Task: estimate the HSE result for TiH<sub>2</sub>S (R3m).
Answer: calculated E<sub>gap</sub> 0.00 eV

Task: estimate the HSE result for Ga<sub>5</sub>P<sub>3</sub>Te<sub>3</sub> (Pmm2).
Answer: calculated E<sub>gap</sub> 0.33 eV

Q: What does HSE give for Cu<sub>2</sub>MnTi<sub>3</sub>Se<sub>8</sub> (R-3m)?
A: The calculated E<sub>gap</sub> is 0.00 eV.

Q: What does HSE give for Y3CoSi3 (C2/m)?
A: The calculated E<sub>gap</sub> is 0.00 eV.

Q: What does r²SCAN give for NaGaSiO<sub>4</sub> (P6<sub>3</sub>)?
A: The calculated E<sub>gap</sub> is 4.69 eV.

Task: estimate the r²SCAN result for Sc<sub>2</sub>NiSn (P2<sub>1</sub>/m).
Answer: calculated E<sub>gap</sub> 0.00 eV

Q: What does r²SCAN give for ZrFe<sub>4</sub>Sn (F-43m)?
A: The calculated E<sub>gap</sub> is 0.00 eV.

Q: What does r²SCAN give for WMoNi<sub>6</sub> (Pmm2)?
A: The calculated E<sub>gap</sub> is 0.00 eV.

Q: What does HSE give for V<sub>6</sub>O<sub>11</sub>F (Pm)?
A: The calculated E<sub>gap</sub> is 1.06 eV.

Q: What does HSE give for 9R perovskite BaSiO<sub>3</sub>?
A: The calculated E<sub>gap</sub> is 5.32 eV.

Q: What does HSE give for SmCuPb (P6<sub>3</sub>/mmc) (remark: 4f levels left out)?
A: The calculated E<sub>gap</sub> is 0.00 eV.

Task: estimate the HSE result for K6BrF5 (C2/m).
Answer: calculated E<sub>gap</sub> 6.54 eV

Q: What does HSE give for 2H-NbSe<sub>2</sub>?
A: The calculated E<sub>gap</sub> is 0.00 eV.
Experiment gives it a band gap of 0 eV (a metal, no gap).

Task: estimate the HSE result for C<sub>16</sub>H<sub>14</sub>N<sub>4</sub>O (P2<sub>1</sub>).
Answer: calculated E<sub>gap</sub> 4.95 eV

Q: What does HSE give for Li<sub>4</sub>PuO<sub>5</sub> (I4/m)?
A: The calculated E<sub>gap</sub> is 2.81 eV.

Q: What does HSE give for lucabindiite (KAs<sub>4</sub>O<sub>6</sub>Cl)?
A: The calculated E<sub>gap</sub> is 4.67 eV.

Task: estimate the HSE result for Na2ScSbSe4 (P2/m).
Answer: calculated E<sub>gap</sub> 1.77 eV

Q: What does r2SCAN+U give for KNpSnCl<sub>6</sub> (P-31c)?
A: The calculated E<sub>gap</sub> is 2.76 eV.

Task: estimate the r2SCAN+U+rVV10 result for K3MnIn3Br8 (R-3m).
Answer: calculated E<sub>gap</sub> 2.91 eV

Q: What does HSE give for Sc6TiSe8 (Fm-3m)?
A: The calculated E<sub>gap</sub> is 0.00 eV.

Task: estimate the HSE result for CaAgZnF6 (P42nm).
Answer: calculated E<sub>gap</sub> 2.48 eV

Task: estimate the r²SCAN result for UCu<sub>4</sub>Au (F-43m).
Answer: calculated E<sub>gap</sub> 0.00 eV
In experiments on UCu4Au (F-43m), the band gap is 0 eV (AuBe5 type, a metal, no gap).

Q: What does HSE give for FeTaTe2 (P21/c)?
A: The calculated E<sub>gap</sub> is 0.00 eV.

Q: What does HSE give for Zr3TiO8 (I-42m)?
A: The calculated E<sub>gap</sub> is 5.13 eV.

Task: estimate the HSE result for NaAlSi (P4/nmm).
Answer: calculated E<sub>gap</sub> 0.00 eV
Experimentally, NaAlSi (P4/nmm) has a band gap of 0 eV (a metal, no gap).

Q: What does HSE give for Tb<sub>2</sub>RuGe<sub>2</sub> (C2/m) (remark: 4f levels left out)?
A: The calculated E<sub>gap</sub> is 0.00 eV.

Q: What does HSE give for FrAl<sub>5</sub>S<sub>8</sub> (C2/m)?
A: The calculated E<sub>gap</sub> is 2.89 eV.

Q: What does HSE give for Cu2Cd3Cl8 (C2/m)?
A: The calculated E<sub>gap</sub> is 3.22 eV.

Q: What does HSE give for EuSi<sub>2</sub>O<sub>2</sub>N<sub>2</sub> (P1)?
A: The calculated E<sub>gap</sub> is 2.66 eV.

Task: estimate the HSE result for SrAg<sub>4</sub>Br<sub>8</sub> (R-3m).
Answer: calculated E<sub>gap</sub> 0.00 eV

Task: estimate the HSE result for SrCuCmS<sub>3</sub> (Cmcm).
Answer: calculated E<sub>gap</sub> 2.27 eV

Task: estimate the HSE result for Ca<sub>2</sub>CuF<sub>6</sub> (Cmce).
Answer: calculated E<sub>gap</sub> 5.58 eV